First-principles data

Ba4 Ga4 Se12 Sn1 [P-42₁c, no. 114] by DFT (PBE) → lattice parameter along the a axis 13.932 Å, c lattice constant 6.551 Å [measured: a = 13.607, c = 6.51 Å (tetragonal)]
MoBr3 [Pmmn] by r2SCAN meta-GGA → calculated minimum direct band gap 2.03 eV
B2 ZrRu [Pm-3m, no. 221] by BLYP → lattice parameter along the a axis 3.313 Å [measured: a = 3.253 Å (diffraction)]
cubic ZnS by r2SCANh → G (polycrystalline average) 36.0 GPa, tensile modulus (isotropic) 93.8 GPa, orientation-averaged Poisson's ratio 0.303, single-crystal elastic constant C11 108 GPa, single-crystal elastic constant C12 64.9 GPa, single-crystal elastic constant C13 64.9 GPa [measured: shear modulus 31.5 GPa (sphalerite, 298 K), Young's modulus 74 GPa (polycrystal, standard CVD), Poisson's ratio 0.28 (Cleartran grade), C11 103.2 GPa (cubic, single crystal), C12 65.3 GPa (cubic, 293 K)]
Eu1 Ge3 Ir1 [I4mm, no. 107] by RPBE → cell volume per atom 20.6 Å3/atom
Ca1 Mg1 Si1 [Pnma, no. 62] by r2SCAN+D4 → longitudinal sound velocity 7.11 km/s, shear wave velocity 4.46 km/s, Θ_D 515 K
Fe2TiO4 [Imma] by optB88-vdW (remark: in the model cell's axes, which needn't be the real crystal's) → single-crystal elastic constant C11 210 GPa, single-crystal elastic constant C12 121 GPa, single-crystal elastic constant C13 137 GPa, single-crystal elastic constant C33 219 GPa, single-crystal elastic constant C44 42.2 GPa, single-crystal elastic constant C66 26.6 GPa
beta-MgMoO4 [C2/m] by HSE06+D3 (remark: D3 may have made this false) → cell volume per atom 13.1 Å3/atom [measured: volume 13.23 Å³/atom (293 K, diffraction)]
alpha-La by revPBE+D3 → magnetic moment per atom 0.00 μB/atom
V [Im-3m] by BLYP → magnetic moment per atom 0.00 μB/atom
red bronze KMo₃O₉ by PBE+U → E_form -2.02 eV/atom
antifluorite Mg₂Pb by PBE0 → single-crystal elastic constant C33 79.2 GPa, single-crystal elastic constant C44 35.6 GPa, single-crystal elastic constant C66 35.6 GPa [measured: C44 30.9 GPa]
hexagonal LiIO₃ by r2SCAN+D3 → static relative permittivity 7.7 [measured: static permittivity 6.6 (for longitudinal-wave transducer element)]
scheelite-type NaIO₄ by B3LYP → static relative permittivity 9.4 [measured: static permittivity 6.3 (scheelite structure, polycrystal, 298 K)]
pyrite-type NiS2 [Pa-3] by vdW-DF2 → G (polycrystalline average) 41.0 GPa, tensile modulus (isotropic) 103 GPa, orientation-averaged Poisson's ratio 0.252, single-crystal elastic constant C11 114 GPa, single-crystal elastic constant C12 46.7 GPa, single-crystal elastic constant C13 46.7 GPa
Cs3 Cu2 I5 [Pnma, no. 62] by DFT (PBEsol) → lattice parameter along the a axis 10.050 Å, b lattice parameter 11.525 Å, c lattice constant 14.137 Å [measured: a = 10.147, b = 11.675, c = 14.386 Å (diffraction, on the paper's own axes)]
trirutile NiTa₂O₆ by PBE+U → high-frequency dielectric constant ε_∞ 5.53
rock-salt InTe by PET-OMAD, harmonic, on a structure that the potential relaxed and DFT didn't (remark: without LO-TO splitting) → maximum zone-center phonon frequency (no LO-TO splitting) 88 1/cm
Cs2 Hg1 Se8 Sn3 [P2₁2₁2₁, no. 19] by r2SCAN meta-GGA → cell volume per atom 35.3 Å3/atom [measured: volume 33.20 Å³/atom (293 K, diffraction)]
B4 C1 [Cm, no. 8] by r2SCAN meta-GGA → static relative permittivity 7.8 [measured: B4 C1 (rhombohedral, R-3m): static permittivity 10]
Ge3 Ni1 Y1 [Cmmm, no. 65] by r2SCAN meta-GGA → lattice parameter along the a axis 4.073 Å, b lattice parameter 21.480 Å, c lattice constant 4.082 Å [measured: a = 4.06, b = 21.529, c = 4.063 Å (SmNiGe3-type orthorhombic, powder XRD, on the paper's own axes)]
orthorhombic SiP [Cmc2₁, no. 36] by revPBE+D3 → cell volume per atom 18.7 Å3/atom [measured: volume 20.64 Å³/atom (293 K, diffraction)]
face-centered cubic Au by HSEsol → G (polycrystalline average) 26.9 GPa, tensile modulus (isotropic) 76.8 GPa, orientation-averaged Poisson's ratio 0.426, single-crystal elastic constant C11 191 GPa, single-crystal elastic constant C12 163 GPa, single-crystal elastic constant C13 163 GPa [measured: shear modulus 27.6 GPa (polycrystal, wire, torsional vibration), Young's modulus 78 GPa (293 K), Poisson's ratio 0.42 (hard drawn), C11 192.44 GPa (single crystal, 296.5 K), C12 157 GPa (fcc, single crystal, 298 K)]
B2 CsI by DFT-LDA → maximum phonon frequency at Γ with the non-analytical term correction 93.8 1/cm, Γ-point LO phonon wavenumber 93.8 1/cm [measured: zone-centre LO phonon 85 cm⁻¹ (CsCl type, infrared reflectivity oscillator fit)]